First-principles data

## tetragonal BaCuGa [P4/nmm]
DFT-r2SCAN results
formation energy from the elements: -0.3 eV atom⁻¹

## monoclinic Ta2WSeS5 [Cm]
r2SCAN+D4 results
G: 33 GPa
Young modulus: 82 GPa

## rhombohedral Mg2Zn2As2Te [R-3m]
HSE06+D3 results
calculated energy band gap: 0.9 eV

## cubic Y6Al2N [Fm-3m]
DFT-r2SCAN results
surface energy γ of the lowest-energy face in its most stable termination: 0.93 J m⁻²
work function ϕ of the energetically favoured termination of the easiest-to-form crystal face: 2.87 eV

## tetragonal LuCuHfS4 [P4_122]
DFT-r2SCAN results
ρ: 6.19 g cm⁻³
energy above the convex hull of competing phases: -20 meV/atom
atomisation energy per atom: 5.46 eV atom⁻¹

## monoclinic GaAl5O9 [C2/m]
DFT-r2SCAN results
calculated energy band gap: 4.8 eV

## trigonal Mg29Hf6BiN4 [P3m1]
DFT-r2SCAN results
ρ: 4.11 g cm⁻³
energy above the convex hull of competing phases: 40 meV/atom
atomisation energy per atom: 3.11 eV atom⁻¹
DOS at the Fermi level: 0.37 per eV per atom

## Na2Nb4Mo2O17 [P321], (0001) surface, slab: large
the study of adsorption in HSE06+D4 (starting from r2SCAN's structures) results
OH adsorption energy (HSE06+D4): 2.48 eV

## trigonal AsO [P3m1]
DFT-r2SCAN results
magnetic moment: 0.0 μB per atom

## YNiSi [P63/mmc]
DFT-r2SCAN results
energy above the convex hull of competing phases: 21 meV/atom
DOS at the Fermi level: 0.86 per eV per atom

## triclinic LaY2AuO6 [P-1]
DFT-HSE06 results
calculated energy band gap: 3.4 eV

## Ruddlesden–Popper Sr3Ti2O7 [I4/mmm]
DFT-HSE06 results
calculated Eg (direct): 3.76 eV
calculated band gap with SOC: 3.47 eV
ρ: 5.09 g cm⁻³
energy above the convex hull of competing phases: -2 meV/atom
measured: band gap = 3.14 eV (powder, UV-visible diffuse reflectance)

## BaSiC3 [P63/mmc]
DFT-r2SCAN results
formation energy from the elements: -0.2 eV atom⁻¹

## tetragonal NbSn2 [I4/mcm]
DFT-r2SCAN results
ρ: 8.14 g cm⁻³
energy above the convex hull of competing phases: 40 meV/atom
atomisation energy per atom: 4.39 eV atom⁻¹
DOS at the Fermi level: 0.63 per eV per atom
measured: NbSn2 (Fddd): density = 8.08 g/cm³

## monoclinic AuAlF8 [P2_1]
r2SCAN+rVV10 results
ρ: 5.03 g cm⁻³
energy above the convex hull of competing phases: 10 meV/atom
atomisation energy per atom: 3.60 eV atom⁻¹

## rhombohedral Sc2GeTe [R-3m], H_{i}
DFT-r2SCAN results
remark: in a cell of 12 atoms
single-atom hydrogen binding energy in the host: -0.39 eV
ΔV on adding one H atom: 1.0 Å3

## monoclinic BeAl2SiO6 [C2]
DFT-HSE06 results
calculated energy band gap: 6.8 eV

## hexagonal LaTh3Al8 [P6/mmm]
DFT-r2SCAN results
formation energy from the elements: -0.5 eV atom⁻¹

## trigonal Sc3HfN [P3m1], He_{i}
DFT-r2SCAN results
single-atom helium binding energy in the host: -1.77 eV
ΔV on adding one He atom: 2.8 Å3
net cell magnetic moment change ΔM for one added He atom: 1.69 Bohr magnetons

## cubic Ca3AuN [Pm-3m]
DFT-PBEsol results
formation energy from the elements: -0.8 eV atom⁻¹

## triclinic Cu2CdGe3S8 [P1]
DFT-r2SCAN results
magnetic moment: 0.0 μB per atom

## hexagonal LiRe3N6 [P6_3/mcm], (0001) surface
DFT-r2SCAN results
E_vac − EF: 5.4 eV

## rhombohedral Ag2SnCl6 [R-3], (01-12) surface
r2SCAN+rVV10 results
surface energy per unit area: 0.3 J m⁻²

## rhombohedral Ti8Ga2C4Bi3 [R3]
DFT-r2SCAN results
formation energy from the elements: -0.7 eV atom⁻¹